Ba2Ni3Ga in Pmm2 by PET-OMat-S (machine-learned potential) → formation energy -0.1 eV/atom
InGa4P2Sb3 in R3m by PBEsol → formation energy -0.2 eV/atom
WMo2Ni in I4/mmm by PET-OMat-S (machine-learned potential) → formation energy 0.2 eV/atom
TaNbTiSnS8 in P-1 by r2SCAN+rVV10 (remark: doubtful: it includes the strain energy of another functional's geometry) → formation energy -1.1 eV/atom
dititanium nitride (Ti2N) in P-3m1 by r2SCAN+SOC → formation energy -1.4 eV/atom [measured: Ti2N (P42/mnm): formation enthalpy -397.4 kJ/mol, or -1.373 eV/atom (handbook value quoted as experimental)]
InAlB2N4 in I-42m by PBEsol → formation energy -0.5 eV/atom
Ni2GaAl in P63/mmc by LDA (remark: doubtful: it includes the strain energy of another functional's geometry) → formation energy -0.5 eV/atom
Sc3Si in Pm-3m by HSE06 → formation energy -0.3 eV/atom
MgPtPd2 in P4/mmm by rVV10 → formation energy -0.5 eV/atom
LaPd2Al in Pmmn by LDA (remark: doubtful: it includes the strain energy of another functional's geometry) → formation energy -0.8 eV/atom
Rb2AuAs in Cmcm by r²SCAN → formation energy -0.6 eV/atom
rubidium hexafluoroiridate(V) (RbIrF6) in R-3m by HSE06 → formation energy -2.0 eV/atom